First-principles data

crystal, symmetry, case, functional, remark, result, measured
NiPt, -, "(100) slab, slab thickness ca. 9 Å, Miller indices {111} in the underlying cubic lattice, Ru substitution at the outermost Pt positions", r²SCAN, doubtful, work function Φ 5.11 eV, -
t-Te, -, -, HSEsol, -, calculated bandgap 0.50 eV, band gap 0.33 eV
β-Ge₃N₄, P6₃/m, -, GLLB-SC, -, calculated Eg^dir 3.671 eV, -
RuCoAl₂, Fm3̄m, "Zn_Ru, 1 in every 8 substituted", PET-OMat-S (machine-learned potential), -, substitutional energy 1.07 eV, -
ordered Mg₀.₅Zn₀.₅O, P3m1, -, PBE, -, calculated max. energy gap near EF 1.734 eV; calculated HOMO-LUMO gap 1.734 eV, "Mg0.5Zn0.5O (alloy, P63mc): band gap 4.5 eV (film)"
Pt2Si3, P63/mmc, "neutral Si vacancy (6-fold site), 30-atom cell", PBE, -, "near-Fermi-level density of states (DOS, window half-width ≈ 0.4 eV) 0.307 states/eV per atom", -
wurtzite-derived MgGeN₂, -, -, r2SCAN+D3(BJ)-ATM, -, mean atomic volume 11.6 Å³/atom, -
MgNi₄S₈, R3̄m, "Zn_Ni (site 2 of 2), 1 in every 8 substituted", PBE, -, substitutional energy -0.48 eV, -
ordered NaAlSi₀.₅Ge₀.₅, P4mm, "neutral V_Na (next to 4 Al, 1 Ge, 4 Na and 4 Si), 24-atom supercell, referenced to the pure elements", PBE, -, formation energy 0.84 eV, -
Fe3CoB4, Pmn21, -, MACE-MPA-0 (machine-learned potential), -, incompressibility 257 GPa, -
cubic InN (110), -, 14.3 Å slab, PBE+D3(BJ), -, CBM depth below vacuum 4.85 eV, InN (P63mc): electron affinity 5.7 eV
ordered Cd₀.₇₅Hg₀.₂₅Se₀.₅S₀.₅, Pm, -, PET-MAD-S 1.6+D3(BJ) (machine-learned potential), -, incompressibility 56 GPa, -